Simulation summary

With DD-RSH-CAM, we obtain for Mg on Tb's site in Tb2S3 (space group Pnma) (site 4c at 0.01 0.25 0.19) (remark: 4f levels left out) a transition level above valence band (+1/-1) of 0.58 eV and a transition level below conduction band (+1/-1) of 0.91 eV.
Calculations on the EuCuOSe (100) surface (space group P4/nmm) (EuCuOSe-terminated, with EuCuOSe beneath) with DFT (r2SCAN) yield a moment within spheres of topmost atoms (Eu) of 6.16 μB.
Calculations on the (001) surface of AuInSe2 (space group I-42m) (ending in Au over 2 Se) with r²SCAN+rVV10 yield a tensile surface stress averaged over directions of 0.0 N/m.
Calculations on the CaBi2 (021) surface (space group Cmcm) (Bi-terminated, with Bi and Ca beneath) with r²SCAN+rVV10 yield a work function of 4.19 eV.
Calculations on the Mg3Fe2O7 (100) surface (space group Cmc21) (O-terminated, with Mg beneath) with r²SCAN+U yield a calculated gap at face of 0.53 eV.
With r²SCAN with HSE06 band edges, we obtain for Co on Mg's site in AgMg2InS4 (space group I-42m) (in the growth that favours it most) a formation energy with Fermi level at valence band top (charge +2) of -0.15 eV, a formation energy with Fermi level at valence band top (charge +1) of -0.20 eV, a formation energy with Fermi level at valence band top (charge 0) of 0.17 eV and a formation energy with Fermi level at valence band top (charge -1) of 2.99 eV.
With hybrid DFT (HSE06), we obtain for the SrSnS3 (100) surface (space group Pnma) (S-terminated, with Sr beneath, from the bulk band edges) an electron affinity of 4.83 eV.
Calculations on the Li_{Ca} defect in SrCa(CO3)2 (space group Pmc21) (in the growth environment that most promotes this defect) with r²SCAN with HSE06 band edges (remark: further charges may be stable) yield a formation energy with Fermi level at valence band top (charge 0) of 0.97 eV and a formation energy with Fermi level at valence band top (charge -1) of 2.81 eV.
Calculations on the (110) surface of Al (space group Fm-3m) (ending in Al over Al) with DFT (r2SCAN) yield a work function of 4.02 eV. Experiment gives the (110) surface of Al (Fm-3m) a work function of 4.28 eV (fcc, (110) face).
With r²SCAN+rVV10, we obtain for the PbVO3Cl (101) surface (space group Pnma) (Cl-terminated, with Pb, Cl, O and Pb beneath, from the bulk band edges) an electron affinity of 5.35 eV.
Calculations on F on O's site in Ba4Bi2O (space group I4mm) with DD-RSH-CAM yield a transition level above valence band (+1/0) of 1.12 eV and a transition level below conduction band (+1/0) of 0.00 eV.
With r²SCAN on a learned potential's paths, we obtain for O vacancy diffusion in HfZr3O8 (space group I-42m) (ion charge: -2, path: the easiest that leads in all three directions) a migration barrier in all three directions of 0.56 eV.